DFT results

## strontium magnesium nitride SrMg₂N₂ (P3̄m1)
TASK results
calculated energy gap: 3.2 eV

## cesium magnesium tin telluride Cs₂MgSnTe₄ (I4̄2m)
HSE06 results
calculated energy gap: 1.9 eV

## CuGa₃As₂Te₂ (C2)
HSE06 results
calculated energy gap: 1.0 eV

## lithium hafnium phosphide Li₂HfP₂ (P4̄m2)
HSE06 results
calculated energy gap: 1.1 eV

## Tl3ScSe3 (P21/m)
r²SCAN+rVV10 results
calculated energy gap: 0.6 eV

## magnetoplumbite-type calcium hexaaluminate
r²SCAN0 results
calculated energy gap: 7.9 eV

## magnesium mercury telluride Mg₂HgTe₃ (Cc)
HSE06 results
calculated energy gap: 2.0 eV

## LiNbO3-type magnesium metastannate
HSE06 results
calculated energy gap: 4.2 eV
lab value: MgSnO3 (phase not stated): optical gap = 3.38 eV (film, direct allowed, spray-deposited from 1:1 Mg:Sn solution, annealed at 500 C, Tauc plot)

## platinum selenide Pt₃Se₄ (R3̄m)
HSE06 results
calculated energy gap: 0.0 eV

## magnesium zinc telluride Mg₂ZnTe₃ (Cc)
HSE06 results
calculated energy gap: 2.9 eV

## LiSnI3 (Cmc21)
HSE06+D3 results
calculated energy gap: 2.4 eV

## potassium lithium arsenide KLi₂As (Pmmn)
G0W0 with spin-orbit coupling results
calculated energy gap: 1.9 eV

## indium aluminum antimonide InAlSb₂ (P4̄m2)
DD-r²SCANH with spin-orbit coupling results
calculated energy gap: 1.1 eV

## barium tin oxide BaSn₂O₅ (Pbam)
r2SCAN results
calculated energy gap: 2.2 eV

## potassium cadmium arsenide KCdAs (P4/nmm)
r²SCAN+rVV10 results
calculated energy gap: 0.7 eV

## potassium strontium vanadate (KSrVO₄) (Pnma)
HSE06 results
calculated energy gap: 5.5 eV

## Bi8Te3 (R-3m)
HSE06 results
calculated energy gap: 0.0 eV

## Pb₄SiS₆ (Cc)
DD-r²SCANH with spin-orbit coupling results
calculated energy gap: 2.1 eV

## HgCdTeS (R3m)
HSE06+D3 results
calculated energy gap: 0.4 eV

## BiAlO3 (Pcca)
HSE06 results
calculated energy gap: 3.5 eV

## gold chromium sulfide AuCrS₂ (R3̄m)
HSE06 results
calculated energy gap: 1.9 eV

## scandium vanadium chloride ScVCl₆ (P3̄1c)
HSE06 results
calculated energy gap: 3.0 eV

## lanthanum yttrium oxide La₃YO₆ (R3̄)
r2SCAN results
calculated energy gap: 4.3 eV

## strontium lanthanum tantalum oxide Sr₃LaTa₃O₁₂ (R3m)
HSE06 results
calculated energy gap: 4.8 eV

## thorium(IV) nitride (Th₃N₄) (R3̄m)
DD-RSH-CAM with spin-orbit coupling results
calculated energy gap: 2.4 eV
lab value: band gap = 1.7 eV

## ZB gallium arsenide
G0W0 with spin-orbit coupling results
calculated energy gap: 1.5 eV
lab value: band gap = 1.42 eV (cubic, direct)

## Zn2Sn2Sb3P (C2)
HSE06 results
calculated energy gap: 0.6 eV

## calcium tin oxide Ca₂Sn₃O₈ (C2/m)
HSE06 results
calculated energy gap: 4.4 eV

## YBiV2O8 (I-4m2)
DD-r²SCANH with spin-orbit coupling results
calculated energy gap: 4.6 eV
lab value: Bi0.5Y0.5VO4 (alloy, I41/amd): band gap = 2.7 eV (diffuse reflectance onset)

## strontium cadmium arsenide Sr₂CdAs₂ (Cmc2₁)
evGW0 results
calculated energy gap: 1.4 eV

## indium selenide In₂Se₅ (C2/m)
HSE06+D3 results
calculated energy gap: 1.4 eV

## mullite-type Al₅O₆(BO₃)
HSE06 results
calculated energy gap: 6.8 eV